Computed values

Pd4Pt2ZrHf (space group P4/mmm) / SevenNet-0 (machine-learned potential) / volume: 16 Å³ per atom
AuLaO2 (space group Pnnm), +0.5% biaxial strain in the (010) plane / HSE06 hybrid DFT / volume: 17 Å³ per atom
Co2WNb2Ti (space group I4mm) / HSE06 hybrid DFT / volume: 15 Å³ per atom
C4H8N2OS (space group P21/c) / DFT-LDA / volume: 9 Å³ per atom [lab value: volume 10.29 Å³/atom (298 K, diffraction)]
Na4Si3Ge (space group Pmm2) / r2SCAN meta-GGA / volume: 24 Å³ per atom
NiTa4 (space group I4/m) / SevenNet-0 (machine-learned potential) (remark: doubtful: it relaxed to a cell whose proportions differ from the given one's by over 8%) / volume: 17 Å³ per atom
PtRh2Mo (space group Pmm2), +1.5% uniaxial strain along [010] / DFT (PBEsol) / volume: 14 Å³ per atom
Ag2CuIn (space group P3m1), at 4 GPa / DFT (PBEsol) / volume: 16 Å³ per atom
W5Sc (space group C2/m) / MACE-MPA-0 (machine-learned potential) / volume: 17 Å³ per atom
Al3Cr (space group I4/mmm), +1% uniaxial strain along [001] / DFT (PBEsol) (remark: not the ground state) / volume: 14 Å³ per atom
CsCl-type YSb (space group Pm-3m) / vdW-DF-cx / volume: 27 Å³ per atom [lab value: YSb (Fm-3m): volume 29.28 Å³/atom (diffraction)]
AuMgBa (space group P-62m), -1.5% uniaxial strain along [11-20] / SevenNet-0 (machine-learned potential) (remark: doubtful: it relaxed to a cell whose proportions differ from the given one's by over 8%) / volume: 30 Å³ per atom